Simulation summary

At the r²SCAN level, Cu3SbS4 (P-43m) (-1.2% uniaxial strain along [111]) (remark: without LO-TO splitting) shows a top optical phonon of 306 cm⁻¹. Experiment gives Cu3SbS4 (I-42m) a highest zone-centre phonon of 344 cm⁻¹ (film, Raman).
At the r²SCAN level, B<sub>3</sub>Al<sub>4</sub>P<sub>3</sub>As<sub>4</sub> (R3m) (remark: without LO-TO splitting) shows a top optical phonon of 712 cm⁻¹.